Computed values

Task: estimate the MACE-MPA-0 (machine-learned potential) result for tetragonal Li2PbSn (#123).
Answer: bulk modulus 31 GPa

Q: What does HSE06@PBE give for trigonal Ge2Ga2O5 (#164)?
A: The theoretical smallest direct gap is 1.747 eV.

Task: estimate the DFT-PBEsol result for tetragonal Tl2BC2 (#139).
Answer: bulk modulus 82 GPa

Task: estimate the DFT (LDA) result for monoclinic ordered Hf0.75Zr0.25S1.5Se0.5 (#6) (+1.5% (001) biaxial strain).
Answer: volume 21.6 Å³/atom

Q: What does DFT-PBEsol give for hexagonal HfNb2Mo3N6 (#187) (ordered P-6m2 structure with 33% unlike-atom pairs)?
A: The energy relative to the P3m1 order is 8.545 meV/atom.

Q: What does DFT-r2SCAN give for orthorhombic La2LuAl3O9 (#65)?
A: The density is 7.157 g/cm³, the mean distance to the nearest neighbour is 2.015 Å, the lattice constant a is 5.298 Å, the lattice constant b is 15.87 Å, the lattice constant c is 3.741 Å and the mean distance from the Lu site to its 12 nearest neighbours is 2.612 Å.

Q: What does DFT-PBEsol give for cubic K2SnBr6 (#225)?
A: The lattice constant a is 10.53 Å, the density is 3.851 g/cm³ and the mean distance to the nearest neighbour is 2.859 Å.
In the lab, it shows a = 10.5 Å (J1_1 (K2PtCl6 type), diffraction). In the lab, K2SnBr6 (phase not stated) shows a density of 3.783 g/cm³.

Task: estimate the PBE+U result for orthorhombic Lu2Ni2O5 (#55).
Answer: energy of formation -2.59 eV/atom

Q: What does PBE+D3 give for CuBiS2 (Amm2)?
A: The energy of formation is -0.20 eV/atom.
In the lab, CuBiS2 (Pnma) shows a formation enthalpy of -138.2 kJ/mol, or -0.3581 eV/atom (298 K, EMF).

Task: estimate the DFT-PBE result for orthorhombic Ca2ZrSnO6 (#25).
Answer: density 4.536 g/cm³, mean distance to the nearest neighbour 2.107 Å, lattice constant a 4.071 Å, lattice constant b 8.135 Å, lattice constant c 4.268 Å and mean distance from the Zr site to its 5 nearest neighbours 2.054 Å

Task: estimate the rev-vdW-DF2 result for a 2D sheet of BaSiCS (in the unit cell of PbSiCS) (remark: doubtful).
Answer: electron affinity 4.95 eV

Q: What does MACE-MPA-0 (machine-learned potential) give for hexagonal Hf3Cr2Al3 (#193) (remark: without LO-TO splitting)?
A: The top optical phonon is 284 cm-1.

Task: estimate the rev-vdW-DF2 result for orthorhombic ordered W0.75Mo0.25Te2 (#25) (+3% (010) biaxial strain).
Answer: lattice constant a 3.642 Å, lattice constant b 13.89 Å, lattice constant c 6.309 Å, density 8.683 g/cm³, mean distance to the nearest neighbour 2.755 Å and shortest distance from Mo to its first shell of neighbours 2.753 Å

Q: What does rVV10 give for SnZnS2 (P-6m2)?
A: The energy of formation is -0.55 eV/atom.

Q: What does DFT-r2SCAN give for monoclinic ScCu3Al2O6 (#12)?
A: The mean electron mass is 0.70 m_e.

Q: What does DFT-PBEsol give for orthorhombic TiPdSi4 (#38) (in the unit cell of TiNiSi4)?
A: The mean distance to the nearest neighbour is 2.506 Å and the mean distance from the Pd site to its 10 nearest neighbours is 2.599 Å.

Q: What does DFT (LDA) give for rhombohedral Hf2Zr2SnSe10 (#166)?
A: The density of states within about 0.4 eV of the Fermi level is 0.338 states/eV per atom.

Q: What does DFT-PBEsol give for monoclinic Sc3In3AlN7 (#8) (remark: doubtful)?
A: The mean electron mass is 0.48 m_e.

Q: What does HSEsol give for monoclinic ordered Al0.625In0.125Ga0.25Sb0.25As0.75 (#6) (uniaxially strained by +1% along [010])?
A: The theoretical smallest direct gap is 1.387 eV.

Task: estimate the BLYP result for rhombohedral ScBiGa2O6 (#146).
Answer: hole mass (harmonic mean over directions) 3.056 m_e, shear modulus (Hill average) 45.53 GPa, Young's modulus (Hill average) 119.0 GPa, elastic constant C11 216.1 GPa and elastic constant C12 105.7 GPa

Q: What does PBE+D3(BJ) give for rhombohedral ordered Hg0.5Zn0.5S (#160) (+3% (0001) biaxial strain)?
A: The volume is 23.3 Å³/atom.

Task: estimate the PET-OMAD-S (machine-learned potential) result for Na3BrI2 (P4/mmm).
Answer: lowest optical phonon at the zone centre (negative if imaginary) -40.35 cm⁻¹

Q: What does DFT-PBE give for NiSb2 (Pnnm) (-1% biaxial strain in the (010) plane)?
A: The density of states within about 0.2 eV of the Fermi level is 0.430 states/eV per atom, the energy relative to the unstrained cell is 2.450 meV/atom and the mean in-plane stress, positive in tension is -1.826 GPa.

Q: What does PET-OMat-S (machine-learned potential) give for trigonal ordered ZnS0.375Se0.375Te0.25 (#156)?
A: The shear modulus (Hill average) is 25.46 GPa, the Young's modulus (Hill average) is 66.14 GPa, the elastic constant C11 is 92.13 GPa, the elastic constant C12 is 40.64 GPa, the elastic constant C13 is 29.87 GPa and the elastic constant C33 is 107.9 GPa.

Q: What does WC give for MnFe2Pd4Ni5 (Pmm2)?
A: The net moment is 1.17 μB/atom.

Task: estimate the PBE+D3(BJ) result for monoclinic ordered WSe1.75S0.25 (#8).
Answer: shortest distance from Se to its first shell of neighbours 2.531 Å and longest distance from Se to its first shell of neighbours 2.543 Å

Task: estimate the DFT-PBE result for pyrite-type NiAs2 (#205).
Answer: volume 16.4 Å³/atom
In experiments on it, the volume is 16.01 Å³/atom (diffraction).

Q: What does PET-OMat-S (machine-learned potential) give for tetragonal ZrW2N3 (#139)?
A: The energy of formation is -0.45 eV/atom.

Task: estimate the DFT-PBE result for fluorite-type PtAl2 (+1% (001) biaxial strain).
Answer: density 7.815 g/cm³, mean distance to the nearest neighbour 2.581 Å, shortest distance from Al to its first shell of neighbours 2.581 Å, longest distance from Al to its first shell of neighbours 2.581 Å and strain normal to the (001) plane -1.237 %
Measurements on unstrained PtAl2 (Fm-3m) find a density of 7.963 g/cm³ (X-ray).

Q: What does rev-vdW-DF2 give for trigonal Sc2Ge2Te5 (#164) (uniaxially strained by -1.2% along [0001])?
A: The hole mass (harmonic mean over directions) is 0.659 m_e, the energy relative to the unstrained cell is 0.652 meV/atom and the uniaxial stress, positive in tension is -0.593 GPa.

Q: What does DFT-PBE give for Tl2BrI (P4/mmm)?
A: The elastic constant C13 is 5.50 GPa, the elastic constant C33 is 33.33 GPa and the elastic constant C44 is 3.24 GPa.

Task: estimate the LAK result for TaAs (P63mc).
Answer: density of states within about 0.2 eV of the Fermi level 1.105 states/eV per atom and mean Fermi velocity 4.168 10⁵ m/s